Computed values

Experiment gives BiSI (Pnma) a formation enthalpy of -120 kJ/mol (at 298 K, by electromotive force measurements). Calculations on demicheleite-(I) (bismuth thioiodide) with r2SCAN+rVV10, corrected for spin-orbit coupling yield a formation energy of -0.40 eV atom⁻¹.
Calculations on Heusler Rh2MnSn [Fm-3m] with BLYP yield a formation energy of -0.30 eV atom⁻¹.
Calculations on B19 TiPt with r2SCAN+D4 yield a formation energy of -0.99 eV atom⁻¹.
With B3LYP, we obtain for TmAu₃ [Pmmn, no. 59] a formation energy of -0.79 eV atom⁻¹.
With DFT-PBEsol, we obtain for C15 TmPt₂ a formation energy of -1.12 eV atom⁻¹.
Experiment gives MgWO4 (P2/c) a formation enthalpy of -345.2 kcal/mol (298 K). With r2SCANh, we obtain for wolframite-type magnesium wolframate [P2/c, no. 13] a formation energy of -2.64 eV atom⁻¹.
As measured, ZnSb (Pbca) has a formation enthalpy of -4.552 kcal/mol (298 K). Calculations on orthorhombic zinc monoantimonide with r2SCAN+rVV10, corrected for spin-orbit coupling yield a formation energy of -0.05 eV atom⁻¹.
Calculations on h-lutetium manganite [P6₃cm, no. 185] with MS2 yield a formation energy of -2.81 eV atom⁻¹.
With vdW-DF-cx, we obtain for IrAs3 [Im-3] a formation energy of -0.40 eV atom⁻¹.
Calculations on stannite copper cadmium tin selenide with vdW-DF3-opt2 yield a formation energy of -0.34 eV atom⁻¹.
Calculations on red bronze KMo3O9 [C2/m] with BEEF-vdW yield a formation energy of -2.02 eV atom⁻¹.
Calculations on CsSmCdSe₃ [Cmcm, no. 63] with vdW-DF-cx yield a formation energy of -1.39 eV atom⁻¹.
Experimentally, CdO (Fm-3m) has a formation enthalpy of -60.86 kcal/mol, or -1.32 eV/atom (cubic, 298 K). With DFT-r2SCAN, we obtain for CdO (cadmium monoxide) [Fm3̄m, no. 225] a formation energy of -1.26 eV atom⁻¹.
Measurements on MgS (Fm-3m) find a formation enthalpy of -346 kJ/mol (298.15 K). With vdW-DF2, we obtain for B3 magnesium monosulfide a formation energy of -1.73 eV atom⁻¹.
With r2SCANh, we obtain for half-Heusler HoNiSb a formation energy of -1.08 eV atom⁻¹.
In the lab, PbS (Fm-3m) shows a formation enthalpy of -100.4 kJ/mol (298 K). Calculations on galena (lead monosulfide) [Fm3̄m, no. 225] with PBE0 yield a formation energy of -0.58 eV atom⁻¹.
When Hg2SO4 (P2/c) is measured, the formation enthalpy is -741.7 kJ/mol (298 K). With r2SCAN+rVV10, corrected for spin-orbit coupling, we obtain for Hg₂SO₄ (dimercury sulfate) [P2/c, no. 13] a formation energy of -1.07 eV atom⁻¹.
Calculations on SbSBr [Pnma] with revPBE+D3 yield a formation energy of -0.50 eV atom⁻¹.
Experiment gives NdPt2 (Fd-3m) a formation enthalpy of -293.8 kJ/mol (powder, direct synthesis calorimetry). Calculations on MgCu2-type NdPt₂ with B3LYP yield a formation energy of -1.22 eV atom⁻¹.
Calculations on Heusler Ru₂MnSi with LAK yield a formation energy of -0.56 eV atom⁻¹.
Calculations on LaCoGe₃ [I4mm, no. 107] with DFT-PBE yield a formation energy of -0.61 eV atom⁻¹.
Experiment gives TiS2 (P-3m1) a formation enthalpy of -426.9 kJ/mol (powder, combustion calorimetry). Calculations on 1T-TiS2 [P-3m1] with PET-MAD (a learned potential that was trained on r2SCAN), at its own relaxed structure and not DFT's yield a formation energy of -1.50 eV atom⁻¹.
Measurements on SrCrO4 (P21/c) find a formation enthalpy of -1435 kJ/mol (monoclinic). Calculations on SrCrO₄ (strontium chromate(VI)) [P2₁/c, no. 14] with DFT-PBEsol yield a formation energy of -2.46 eV atom⁻¹.
Measurements on Ga2O3 (C2/m) find a formation enthalpy of -255.8 kcal/mol (298 K, combustion). Calculations on β-Ga2O3 [C2/m] with optB88-vdW yield a formation energy of -2.02 eV atom⁻¹.